Crystal  Space group  Case  lab value  Theory  Remark  Result
lanthanum cobalt gallium boride (LaCo<sub>2</sub>Ga<sub>2</sub>B)  No. 123  -  -  r²SCAN  -  unit-cell edge length a 4.008 angstrom; cell parameter along the c axis 5.649 angstrom; ρ 7.450 g/cc; ⟨d<sub>NN</sub>⟩ 2.291 angstrom; shortest Co–neighbor distance in the first coordination shell 2.004 angstrom; d<sub>max</sub> from Co to its first coordination shell 2.004 angstrom
SrPd2P2  P4/mmm  -  -  r²SCAN  -  ρ 6.736 g/cc; ⟨d<sub>NN</sub>⟩ 2.562 angstrom; unit-cell edge length a 4.202 angstrom; cell parameter along the c axis 5.060 angstrom; mean bond length between the Sr site and its 16 nearest neighbours 3.237 angstrom
cadmium scandium indium nitride (CdSc<sub>2</sub>InN)  No. 123  -  -  GGA-PBEsol  -  second-order elastic constant C<sub>33</sub> 133.8 GPa; second-order elastic constant C<sub>44</sub> 54.55 GPa; Drude plasma energy ħω_p averaged over directions 4.053 eV; unscreened plasma energy in the basal plane 4.122 eV; intraband plasma frequency ω<sub>p</sub> (E ∥ c) 3.911 eV; direction-averaged ρλ 16.64 10⁻¹⁶ Ω m²
intermetallic NiCuZnAl  No. 35  -  -  WC  -  DOS near E<sub>F</sub> (about ±0.4 eV) 0.359 states/eV per atom
tungsten titanium nitride (WTi<sub>3</sub>N<sub>4</sub>)  No. 156  -  -  GGA-PBEsol  -  second-order elastic constant C<sub>33</sub> 365.9 GPa; second-order elastic constant C<sub>44</sub> 16.07 GPa; Poisson's ratio (Hill) 0.431; polycrystalline P-wave velocity 6.367 km s⁻¹; polycrystalline transverse sound velocity 2.219 km s⁻¹; Debye temperature derived from elastic moduli 330.0 K
Mg<sub>3</sub>NCl<sub>2</sub>I  No. 6  -  -  LDA  doubtful: it includes the strain energy of another functional's geometry  ΔE<sub>f</sub> -1.43 eV per atom
Ti2MoB2  P4/mbm  -  -  PET-MAD-S 1.6 (machine-learned potential)  -  arithmetic mean of the Voigt and Reuss shear moduli 140.6 GPa; modulus of elasticity (Hill average) 338.7 GPa; second-order elastic constant C<sub>11</sub> 396.5 GPa; second-order elastic constant C<sub>12</sub> 107.3 GPa; second-order elastic constant C<sub>13</sub> 88.42 GPa; second-order elastic constant C<sub>33</sub> 361.4 GPa
Rb2Se  Fdd2  -  Rb2Se (Fm-3m): volume 42.97 Å³/atom (diffraction)  GGA-PBEsol  -  volume per atom 40.0 Å³/atom
Pb3ZnS3Se  P3m1  -  -  M06-SX  -  calculated electronic band gap 1.58 eV
hexagonal diamond Si  P63/mmc  +3% shear strain between [1-100] and [0001]  -  PET-MAD-S 1.6 (machine-learned potential)  -  E<sub>strain</sub> 2.590 meV per atom; τ<sub>shear</sub> 1.394 GPa
Al4SbN3  Cm  -  -  r²SCAN  -  volume per atom 14.9 Å³/atom
Mg2Si  Fm-3m  +1.2% uniaxial strain along [001]  -  WC  -  lowest q = 0 optical phonon frequency ν<sub>opt</sub> (minus sign if imaginary) 248.7 cm⁻¹